Calculated properties

Compound  Space group  System  Theory  Remark  Result  experimental value
AgAlO2  Pna21  substitutional nickel on the aluminum site, 1 in 8  r2SCAN+rVV10  -  total spin moment ms of the cell 3 μ_B; largest atomic spin magnetic moment 1.945 μ_B  -
MnO2  Pnnm  neutral oxygen interstitial, 24-atom cell, O-rich  DFT-r2SCAN  doubtful: it includes the strain energy of another functional's geometry  formation enthalpy 3.7 eV  -
Zn2CdS3  Cmc21  (110) surface, 17.5 Å film  SevenNet-0 (machine-learned potential)  -  surface energy per unit area 0.4 J/m²  -
Ga7P3Sb4  Cm  neutral Ga vacancy (site 7 of 7), 42-atom cell, from the pure elements  DFT-PBEsol  -  formation enthalpy 1.1 eV  -
NbPt  P4/mmm  substitutional manganese on the niobium site, 1 in 16  DFT-r2SCAN  -  N(E) within ~0.4 eV of EF 0.606 states/eV per atom; spin polarization around the Fermi energy 1.79 %; total spin moment ms of the cell 3.282 μ_B; largest atomic spin magnetic moment 3.876 μ_B  -
Pb2Sn2S3Se  R-3m  (10-10) surface, 6.0 Å film  DFT-r2SCAN  -  electron work function 4.3 eV  -
BaAu2Ga2  I4/mmm  substitutional silver on the gold site, 1 in 10  PET-OMAD-S (machine-learned potential)  -  substitution energy 0.8 eV  -
HfWO5  Cc  Ta substituting for W, 1 in 4  DFT-HSE06  -  calculated largest energy gap near the Fermi level 1.993 eV; calculated E_LUMO − E_HOMO 1.782 eV; total spin moment ms of the cell 1 μ_B; largest atomic spin magnetic moment 0.666 μ_B  -
RbCuC2  P4/mmm  -  DFT-r2SCAN  -  formation energy from the elements 0.2 eV atom⁻¹  -
CaCu3O4  Pm-3n  neutral O vacancy, 32-atom cell  r2SCAN+rVV10  -  N(E) within ~0.4 eV of EF 0.376 states/eV per atom  -
SnSi2Ge3  P-4m2  -  DFT (LDA)  -  calculated E_LUMO − E_HOMO 0.026 eV  -
NbRh3  Pm-3m  substitutional palladium on the rhodium site, 16.7% Pd  LDA (VWN)  -  N(E) within ~0.4 eV of EF 0.650 states/eV per atom  -
Si20C19Br  P3m1  -  B1WC  -  calculated largest energy gap near the Fermi level 0.474 eV; calculated E_LUMO − E_HOMO 0.000 eV  -
NaSbSeS  P2/m  -  PBEsol+D3  doubtful: it includes the strain energy of another functional's geometry  alloy formation enthalpy from the R-3m parent compounds NaSbSe2 and NaSbS2 11.40 meV atom⁻¹  -
Ta4W2Mo3  P-3m1  -  EAM (force field)  -  V/N 17 A^3/atom  -
Y3PdZn3Ge2  P-62m  (10-10)-oriented surface, 17.8 Å film  v2-sregTM  -  electron work function 3.1 eV  -
NiAs-type MgTe  -  -  DFT-r2SCAN  -  lattice constant a 4.210 Å; unit cell dimension c 6.863 Å  -
La4BiAsSe2  P2/m  neutral lanthanum interstitial, 32-atom cell  DFT-HSE06  -  N(E) within ~0.4 eV of EF 0.373 states/eV per atom  -
Ba2SiSe4  Ama2  substitutional boron on the silicon site, 1 in 4  PBEsol0  -  calculated largest energy gap near the Fermi level 2.495 eV; total spin moment ms of the cell 1 μ_B; largest atomic spin magnetic moment 0.205 μ_B  -
CaOBr  C2/m  -  r2SCAN+D3(BJ)  -  calculated lowest direct band-gap energy E_dir 3.506 eV  -
Ta6VRu  I4/mmm  substitutional tin on the vanadium site, 1 in 4  DFT-r2SCAN  -  N(E) within ~0.4 eV of EF 0.844 states/eV per atom  -
Ru4NiAl3Ge2  C2/m  -  r2SCAN+rVV10  doubtful: it includes the strain energy of another functional's geometry  formation energy from the elements -0.6 eV atom⁻¹  -
K3LaF6  C2/m  (0 1 0)-oriented surface, 13.3 Å film  N12  -  E_vac − E_CBM 2.1 eV  -
Cd3Zn2S3Te2  Cm  (010) surface, 4.2 Å film  DFT-HSE06  -  IP 6.3 eV  -
SrRh2  P63/mmc  (10-10)-oriented surface, 9.3 Å film  DFT (LDA)  -  calculated band gap 0.0 eV  bulk SrRh2 (Fd-3m): band gap = 0 eV (a metal, no gap)
CuPdBiSe3  P212121  (0 1 0)-oriented surface, 11.9 Å film  DFT-HSE06  -  calculated band gap 1.0 eV  -
LuTaO4  P2/c  substitutional phosphorus on the oxygen site (4-fold site), 1 in 16  DFT-r2SCAN  -  substitution energy 7.8 eV  -
Ca2Mg3Ag  P63/mmc  Hg substituting for Ag, 1 in 6  DFT-HSE06  -  N(E) within ~0.4 eV of EF 0.510 states/eV per atom  -
Ti5In2  C2/m  substitutional thallium on the indium site, 1 in 8  DFT (LDA)  -  N(E) within ~0.4 eV of EF 1.194 states/eV per atom  -
Cu3Au-type TiIr3  -  substitutional rhodium on the titanium site, 1 in 8  DFT-r2SCAN  -  N(E) within ~0.4 eV of EF 0.702 states/eV per atom  -
VIr2Al8  Immm  (0 0 1)-oriented surface, 5.5 Å film  DFT-r2SCAN  -  surface energy per unit area 2.1 J/m²  -
Ca2Sn2TeSeO12  C2  -  DFT-r2SCAN  -  formation energy from the elements -1.9 eV atom⁻¹  -